DFT results

With GFN1-xTB (tight binding), we obtain for ordered Zr₀.₂₅Ti₀.₇₅O₂ in #115 (+1.5% uniaxial deformation along [110], cell otherwise fixed) a computed direct band gap of 1.637 eV.

Calculations on α-CsSO₂F (-3% equibiaxial strain in (001), other strain components zero) with PBE0@PBE yield a computed direct band gap of 7.003 eV.

With HSE06@PBE, we obtain for ordered Hf₀.₇₅Zr₀.₂₅O₂ in #115 (-1% equibiaxial strain in (100)) a computed direct band gap of 6.381 eV.

With DFT (r2SCAN), we obtain for a sheet of ZrSnSe4 (+3% biaxial strain in its plane) a computed direct band gap of 0.493 eV.

Calculations on SnGe2Se3 in Cm with HSE06@PBE yield a computed direct band gap of 0.210 eV.

Calculations on Pb₂RbO₆I in #225 with HSE06@PBE yield a computed direct band gap of 3.410 eV.

With DFT-PBEsol, we obtain for ScPS₄ in #82 a computed direct band gap of 1.528 eV.

Calculations on cubic perovskite CdCsCl₃ (+3% equibiaxial strain in (001), other strain components zero) with DFT-PBE yield a computed direct band gap of 1.872 eV. Experimentally, unstrained CdCsCl3 (P63/mmc) has an optical gap of 4.75 eV (optical absorption).